Computed values

zinc-blende GaAs in F-43m; r²SCAN; mean electron effective mass: 0.05 m_e; vs expt.: electron mass = 0.067 m_e (zinc blende, 0 K)
rock-salt InN, external pressure of 3 GPa; GGA-PBEsol; volume: 12.4 Å³/atom; vs expt.: InN (P63mc) at ambient pressure: volume = 15.39 Å³/atom (diffraction)